{"compound": "CaCuGe2O6", "space_group": "C2/c", "method": "r²SCAN+rVV10", "volume [Å3/atom]": 12, "lab value": "CaCuGe2O6 (P21/c): volume 11.70 Å³/atom (100 K, diffraction)"}
{"compound": "δ′-Ti2N", "space_group": "I41/amd", "method": "DFT (r2SCAN)", "volume [Å3/atom]": 13, "lab value": "volume 12.58 Å³/atom (diffraction)"}
{"compound": "Cs4BaU3O12", "space_group": "I-4m2", "method": "DFT (r2SCAN)", "volume [Å3/atom]": 21}
{"compound": "CsSb(PO4)2", "space_group": "P-3", "method": "DFT (r2SCAN)", "volume [Å3/atom]": 16, "lab value": "volume 15.50 Å³/atom (293 K, diffraction)"}
{"compound": "lithium metaborate (LiBO2)", "space_group": "P21", "method": "r²SCANh", "volume [Å3/atom]": 9, "lab value": "LiBO2 (P21/c): volume 9.26 Å³/atom (diffraction)"}
{"compound": "LiLaS2", "space_group": "R-3m", "method": "DFT (r2SCAN)", "volume [Å3/atom]": 23}
{"compound": "Rb3La2Ta3O12", "space_group": "R-3m", "method": "DFT (r2SCAN)", "volume [Å3/atom]": 15}
{"compound": "Sr3Fe2ScO8", "space_group": "P4/mmm", "method": "DFT (r2SCAN)", "volume [Å3/atom]": 13}
{"compound": "NH4Br2", "space_group": "P4/nmm", "method": "r²SCAN+rVV10", "volume [Å3/atom]": 15}
{"compound": "CuAlSi2O6", "space_group": "C2/c", "method": "DFT (r2SCAN)", "volume [Å3/atom]": 10}
{"compound": "C3H7O3Br", "space_group": "P1", "method": "r²SCAN+rVV10", "volume [Å3/atom]": 11}
{"compound": "copper iron disulfide (CuFeS2)", "space_group": "P-42m", "method": "DFT (r2SCAN)", "volume [Å3/atom]": 19, "lab value": "CuFeS2 (I-42d): volume 18.22 Å³/atom (diffraction)"}